DFT results

With DFT-r2SCAN, we obtain for Cs4(O2)6Cl (space group Im-3) a volume of 22.5 Å3/atom.
With DFT-r2SCAN, we obtain for rhombohedral InCe3Li3S8 (space group R-3m) a volume of 22.8 Å3/atom.
Calculations on trigonal Ir2Ru (space group P-3m1) with DFT-r2SCAN yield a volume of 14.0 Å3/atom.
Calculations on C14H9Cl2NO (space group P21) with r2SCAN+rVV10 yield a volume of 10.7 Å3/atom.
Calculations on trigonal Ba3Sb2 (space group P-3m1) with r2SCAN+rVV10 yield a volume of 44.0 Å3/atom.
Calculations on monoclinic Sn2NpRbBr8 (space group P2/m) with r2SCAN+rVV10 yield a volume of 36.7 Å3/atom.
Calculations on orthorhombic BaAuCmSe3 (space group Cmcm) with r2SCAN+rVV10 yield a volume of 27.0 Å3/atom.
Calculations on tetragonal Ag4Mg3Ca (space group P4/mmm) with DFT-r2SCAN yield a volume of 19.9 Å3/atom.
With r2SCAN+rVV10, we obtain for PbBi6PtI12 (space group R-3) a volume of 40.4 Å3/atom.
With r2SCAN+rVV10, we obtain for orthorhombic TaHgCs2Br6 (space group Pmmn) a volume of 40.6 Å3/atom.
Calculations on rhombohedral MgY6La8 (space group R-3) with DFT-r2SCAN yield a volume of 35.1 Å3/atom.
With DFT-r2SCAN, we obtain for monoclinic Cr2InRbO8 (space group C2/m) a volume of 16.9 Å3/atom.
With r2SCAN+rVV10, we obtain for triclinic P4O7S (space group P-1) a volume of 15.0 Å3/atom.
Calculations on orthorhombic RuPaNi2O8 (space group Cmmm) with r2SCAN+U yield a volume of 11.4 Å3/atom.
With DFT-r2SCAN, we obtain for monoclinic MoAcN3 (space group C2/c) a volume of 17.4 Å3/atom.
Calculations on tetragonal Si2BP (space group I-42d) with DFT-r2SCAN yield a volume of 15.2 Å3/atom.
Calculations on monoclinic Al9KO14 (space group P2_1/c) with DFT-r2SCAN yield a volume of 10.8 Å3/atom. In experiments on it, the volume is 10.78 Å³/atom (298 K, diffraction).
Calculations on Sr2Ag3Au (space group Fmmm) with DFT-r2SCAN yield a volume of 26.2 Å3/atom.
Calculations on C18H3BF12 (space group Aea2) with r2SCAN+rVV10 yield a volume of 11.3 Å3/atom.
With DFT-r2SCAN, we obtain for trigonal PuKRbF6 (space group P-31c) a volume of 21.8 Å3/atom.
Calculations on tetragonal HfFe2F8 (space group I-42m) with r2SCAN+U yield a volume of 11.8 Å3/atom.
With r2SCAN+rVV10, we obtain for triclinic C20H20F4N8O10 (space group P-1) a volume of 9.1 Å3/atom.
With DFT-r2SCAN, we obtain for tetragonal Ir2RhZr (space group P4/mmm) a volume of 15.4 Å3/atom.
Calculations on monoclinic Ti4Nd2O11 (space group C2/c) with DFT-r2SCAN yield a volume of 12.3 Å3/atom.
Calculations on orthorhombic PdNi2Fe3 (space group Cmmm) with DFT-r2SCAN yield a volume of 12.0 Å3/atom.
Calculations on C6H14F4N2O2Zr (space group P-1) with r2SCAN+rVV10 yield a volume of 8.7 Å3/atom.
Calculations on triclinic CaFe5O22P5 (space group P-1) with r2SCAN+U yield a volume of 11.5 Å3/atom.
Calculations on orthorhombic Nb2LiO4 (space group Pnnm) with DFT-r2SCAN yield a volume of 11.2 Å3/atom.
Calculations on tetragonal FeAgCaF6 (space group P4_2nm) with r2SCAN+U yield a volume of 14.7 Å3/atom.
Calculations on cubic Ir4YSr (space group F-43m) with DFT-r2SCAN yield a volume of 18.4 Å3/atom.
With DFT-r2SCAN, we obtain for tetragonal MoW8 (space group I4/mmm) a volume of 15.9 Å3/atom.
Calculations on tetragonal Ir2MnNb (space group P4/mmm) with DFT-r2SCAN yield a volume of 14.8 Å3/atom.